According to HSE, TaPb2AlO6 (I4/m) (under 6 GPa) has a mean atomic volume of 12 Å^3/atom.
At the HSE level, RhVTi (P2/c) shows a mean atomic volume of 14 Å^3/atom.
According to HSE06+D3, Ge2H6O2Te (Cmcm) has a mean atomic volume of 15 Å^3/atom.
At the r²SCAN level, ZrNi3Ge2Si2 (Pm) shows a mean atomic volume of 14 Å^3/atom.
At the GGA-PBEsol level, Al5Ru6P (Immm) shows a mean atomic volume of 13 Å^3/atom.
According to rVV10, GdLaH2I4 (C2/m) has a mean atomic volume of 29 Å^3/atom.
At the HSE level, MnCo5Tl6 (Cmmm) (-1% biaxial strain in the (001) plane) shows a mean atomic volume of 20 Å^3/atom.
Experimentally, C4H12CuN2O4 (P21/c) at ambient pressure has a volume of 8.71 Å³/atom (295 K, diffraction). At the HSE06+D3 level, C4H12CuN2O4 (P21/c) (under 0.5 GPa) shows a mean atomic volume of 8 Å^3/atom.
According to rVV10, Hf2SnV2Te10 (P-3m1) has a mean atomic volume of 30 Å^3/atom.
At the rev-vdW-DF2 level, Pd2TeSe3 (Pc) ((010) plane strained biaxially by -0.75%) shows a mean atomic volume of 21 Å^3/atom.
According to MACE-MPA-0 (machine-learned potential), Nb4W2CoNi (R-3m) (+2% biaxial strain in the (0001) plane) has a mean atomic volume of 16 Å^3/atom.
According to GGA-PBEsol, Ga4PAsSb2 (Amm2) (at 0.5 GPa) has a mean atomic volume of 25 Å^3/atom.
According to r2SCAN-L, B13P2 (R-3m) has a mean atomic volume of 9 Å^3/atom.
Experimentally, Co3Ta (Pm-3m) has a volume of 12.36 Å³/atom (diffraction). At the MS0 level, gamma′-Co3Ta shows a mean atomic volume of 12 Å^3/atom.
At the HSE level, Fe2YbGe2 (I4/mmm) ((110)-layered antiferromagnetic order) shows a mean atomic volume of 18 Å^3/atom.
According to PET-MAD-S 1.6 (machine-learned potential), Hg2CdSeTe2 (P3m1) has a mean atomic volume of 33 Å^3/atom.
According to BLYP, PdCu5 (P-62m) has a mean atomic volume of 13 Å^3/atom.
According to MACE-MPA-0 (machine-learned potential), Cr2CoSe4 (C2/m) ((001) plane strained biaxially by +3%) has a mean atomic volume of 19 Å^3/atom.
At the MACE-MPA-0 (machine-learned potential) level, Al3Cu2IrTi3 (P-62m) (under 12 GPa) shows a mean atomic volume of 14 Å^3/atom.
At the HSE level, Al7Ni3Pt2Co2 (P4/mmm) ((001) plane strained biaxially by +1%) shows a mean atomic volume of 12 Å^3/atom.
According to mBEEF, PbSn4S5 (R-3m) has a mean atomic volume of 25 Å^3/atom.
As measured, C17H22B10 (P-1) at ambient pressure has a volume of 9.63 Å³/atom (293 K, diffraction). At the HSE06+D3 level, C17H22B10 (P-1) (at 1 GPa) shows a mean atomic volume of 9 Å^3/atom.
At the GGA-PBEsol level, LaAu2CdGa2 (P-3m1) (+1.5% uniaxial strain along [0001]) shows a mean atomic volume of 21 Å^3/atom.
At the PET-MAD-S 1.6 (machine-learned potential) level, Sn2Au2ScY (P3m1) shows a mean atomic volume of 23 Å^3/atom.